Simulation summary

Task: estimate the hybrid DFT (HSE06) result for SrCaZr2N4 (space group P4mm) (remark: without LO-TO splitting).
Answer: highest zone-center phonon frequency 761 cm-1

Task: estimate the DFT (r2SCAN) result for Ag2GeS3 (space group Cmc21).
Answer: calculated smallest direct gap 1.133 eV
In experiments on it, the smallest direct gap is 2.13 eV (powder, UV-vis diffuse reflectance).

Task: estimate the DFT (r2SCAN) result for Fr2RbBiF6 (space group Fm-3m).
Answer: calculated band gap 5.15 eV

Q: What does WC give for ZnIn2PbCl6 (space group R3) (remark: doubtful: it includes the strain energy of another functional's geometry)?
A: The formation energy is -0.96 eV/atom.

Task: estimate the evGW0@PBEsol result for PbTi2O5 (space group Pmmn).
Answer: calculated smallest direct gap 5.201 eV

Q: What does DFT-PBEsol give for Cs2SrHgCl6 (space group Fm-3m)?
A: The formation energy is -1.77 eV/atom.

Q: What does DFT-PBEsol give for Be2CdZnSe4 (space group Amm2)?
A: The hole mass (harmonic mean over directions) is 0.322 m_e, the shear modulus (Hill average) is 30.94 GPa, the Young's modulus (Hill average) is 80.44 GPa, the Poisson's ratio (Hill average) is 0.300 and the longitudinal speed of sound in a polycrystal is 4.602 km/s.

Task: estimate the MACE-MPA-0 (machine-learned potential) result for Ti2PtPdIn2 (space group P-6m2).
Answer: lowest optical phonon at the zone centre (negative if imaginary) 23.94 cm⁻¹

Q: What does DD-RSH-CAM give for Ba3Sn2O7 (space group Cmmm) (-1% biaxial strain in the (001) plane)?
A: The calculated band gap is 4.83 eV.

Q: What does DFT-PBEsol give for Zr4PdAu (space group P4/mmm)?
A: The volume is 20.0 Å³/atom.

Task: estimate the DFT (r2SCAN) result for Ir2Cu (space group I4/mmm).
Answer: density of states within about 0.2 eV of the Fermi level 0.903 states/eV per atom, mean Fermi velocity 3.889 10⁵ m/s, Drude plasma energy (mean over directions) 5.890 eV, Drude plasma energy (in the basal plane) 5.848 eV, Drude plasma energy (along c) 5.974 eV and resistivity times mean free path, ρλ (mean over directions) 7.371 10⁻¹⁶ Ω m²

Task: estimate the PET-MAD-S 1.6 (machine-learned potential) result for Nb3W5 (space group Im-3m).
Answer: shear modulus (Hill average) 81.35 GPa, Young's modulus (Hill average) 212.8 GPa, elastic constant C11 293.7 GPa, elastic constant C12 130.4 GPa, elastic constant C44 81.15 GPa and Poisson's ratio (Hill average) 0.308

Task: estimate the hybrid DFT (HSE06) result for Li3YSc2S3Te3 (space group P31m) (+1.6% biaxial strain in the (10-10) plane, other dimensions held).
Answer: lowest optical phonon at the zone centre (negative if imaginary) 68.91 cm⁻¹

Q: What does rVV10 give for InGeCrF6 (space group P3)?
A: The density is 3.985 g/cm³, the mean distance to the nearest neighbour is 2.012 Å and the lattice constant a is 5.702 Å.

Task: estimate the SevenNet-0 (machine-learned potential) result for Mg2LaNbO6 (space group R3).
Answer: elastic constant C44 47.87 GPa, Poisson's ratio (Hill average) 0.300, longitudinal speed of sound in a polycrystal 6.034 km/s, transverse speed of sound in a polycrystal 3.226 km/s and elastic Debye temperature 462.1 K

Task: estimate the PET-MAD-S 1.6+D3(BJ) (machine-learned potential) result for rutile SnO2 (remark: without LO-TO splitting).
Answer: highest zone-center phonon frequency 768 cm-1
When it is measured, the highest zone-centre phonon is 779.5 cm⁻¹ (rutile, powder, 80 K, Raman spectroscopy).

Q: What does AM05 give for YCuSi (space group P-6m2)?
A: The volume is 17.9 Å³/atom.
As measured, YCuSi (P63/mmc) has a volume of 18.49 Å³/atom (diffraction).

Q: What does SCAN give for As4SeS3Br4 (space group Cm)?
A: The mean electron effective mass is 0.46 m_e.

Task: estimate the rev-vdW-DF2 result for SiC (space group P-6m2) (-1% uniaxial strain along [0001]).
Answer: energy relative to the unstrained cell 0.209 meV/atom and uniaxial stress, positive in tension -0.337 GPa

Task: estimate the PBEsol+D3(BJ) result for BeCd3TeS3 (space group R3m).
Answer: mean electron effective mass 0.14 m_e

Q: What does DFT-PBEsol give for K2ZnO2 (space group I4/mmm)?
A: The formation energy is -1.34 eV/atom.

Q: What does hybrid DFT (HSE06) give for B5N4Sb (space group Imm2)?
A: The volume is 7.9 Å³/atom.

Q: What does non-SCC DFTB (tight binding) give for beta-cristobalite SiO2 (space group I-42d) (+1.5% biaxial strain in the (100) plane)?
A: The energy relative to the unstrained cell is 2.332 meV/atom and the mean in-plane stress, positive in tension is 1.746 GPa.

Q: What does DFT-PBEsol give for ThTeF2 (space group Pmmn) (remark: without LO-TO splitting)?
A: The highest zone-center phonon frequency is 384 cm-1.

Task: estimate the hybrid DFT (HSE06) result for CaZrIr2 (space group P4/mmm).
Answer: elastic constant C44 63.20 GPa, Poisson's ratio (Hill average) 0.274, longitudinal speed of sound in a polycrystal 4.406 km/s, transverse speed of sound in a polycrystal 2.460 km/s and elastic Debye temperature 307.1 K

Q: What does DFT-PBEsol give for MgZn2Se3 (space group Pmn21)?
A: The transverse speed of sound in a polycrystal is 2.225 km/s and the elastic Debye temperature is 259.1 K.

Task: estimate the DFT-PBEsol result for alpha-SnS (-0.75% uniaxial strain along [010]).
Answer: calculated band gap 0.50 eV
Measurements on unstrained SnS (herzenbergite, Pnma) find a band gap of 1.1 eV (indirect).

Q: What does rVV10 give for LuHBr2 (space group P63/mmc) (remark: without LO-TO splitting)?
A: The highest zone-center phonon frequency is 1124 cm-1.

Q: What does hybrid DFT (HSE06) give for MgSnF6 (space group Fm-3m) (at 16 GPa)?
A: The calculated smallest direct gap is 8.548 eV.

Q: What does MS-PBEl give for Si4C3Ge (space group P-43m) (+3% biaxial strain in the (001) plane)?
A: The energy relative to the unstrained cell is 20.62 meV/atom and the mean in-plane stress, positive in tension is 8.609 GPa.

Q: What does SCAN give for GeSb2Se4 (space group R-3m)?
A: The calculated band gap is 0.26 eV.

Q: What does DFT (r2SCAN) give for Ti4TaCu3 (space group P4/mmm)?
A: The density of states within about 0.2 eV of the Fermi level is 1.220 states/eV per atom, the shear modulus (Hill average) is 38.23 GPa, the Young's modulus (Hill average) is 105.2 GPa, the elastic constant C11 is 167.0 GPa, the elastic constant C12 is 111.8 GPa and the elastic constant C13 is 132.5 GPa.